monoclinic Th2P2SeS in P21/m, No. 11, P = 3 GPa by SevenNet-l3i5 (machine-learned potential) -> V/N 22 Å³ per atom
cubic ordered SnSe0.25S0.75 in Pm-3m, No. 221 by PBE -> V/N 26 Å³ per atom
CsCl-type NiGa by vdW-DF2 -> V/N 14 Å³ per atom; vs measured: volume = 12.09 Å³/atom (diffraction)
orthorhombic ordered WGe0.5Si1.5 in Aem2, No. 39 by PET-OMAD-S (machine-learned potential) -> V/N 14 Å³ per atom
Al4As3Sb in R3m, -2% biaxial strain in the (0001) plane by PBE+D3(BJ) -> V/N 24 Å³ per atom
orthorhombic TaWCN in Pmm2, No. 25 by rVV10 -> V/N 11 Å³ per atom
SnZr2SiO8 in Cmm2 by SevenNet-0+D3(BJ) (machine-learned potential) -> V/N 12 Å³ per atom
CsLuS2 in R-3m by PBE -> V/N 28 Å³ per atom
cubic Si in Ia-3, No. 206 by PBE -> V/N 18 Å³ per atom; vs measured: volume = 18.26 Å³/atom (diffraction)
monoclinic PtPdCo2 in C2/m, No. 12 by MACE-MPA-0 (machine-learned potential) -> V/N 14 Å³ per atom
cubic Y3GaN4 in P-43m, No. 215 by PBEsol -> V/N 16 Å³ per atom
monoclinic ScInSi2O7 in C2, No. 5 by SevenNet-0 (machine-learned potential) -> V/N 12 Å³ per atom
In2Ga2SSe3 in P3m1 by PBE+D3(BJ) -> V/N 26 Å³ per atom
cubic LuRu3C in Pm-3m, No. 221 by LDA -> V/N 13 Å³ per atom
tetragonal TaW6 in I4/mmm, No. 139, biaxially strained by -0.75% in the (001) plane by PBE -> V/N 16 Å³ per atom
monoclinic AlBN2 in Cm, No. 8, P = 8 GPa by rev-vdW-DF2 -> V/N 9 Å³ per atom
orthorhombic Fe3Co4Pt in Cmmm, No. 65, -1.2% strain applied along the [001] axis by PBEsol -> V/N 12 Å³ per atom
GaBPAs in P3m1 by LDA -> V/N 16 Å³ per atom
trigonal InGa2P3 in P3m1, No. 156, biaxially strained by +0.5% in the (0001) plane by PET-OMAD-S (machine-learned potential) -> V/N 22 Å³ per atom
orthorhombic HfTi2MoSi4 in Pmm2, No. 25 by r²SCAN -> V/N 16 Å³ per atom
LiLaSnP2 in Pmmm by PBE -> V/N 21 Å³ per atom
orthorhombic PbHf3Se8 in Cmmm, No. 65 by SevenNet-l3i5 (machine-learned potential) -> V/N 28 Å³ per atom
orthorhombic HfTaSi2 in Pmmm, No. 47 by PET-MAD-S 1.6 (machine-learned potential) -> V/N 17 Å³ per atom
monoclinic ordered Hf0.25Ti0.75O2 in P2, No. 3 by PBEsol -> V/N 11 Å³ per atom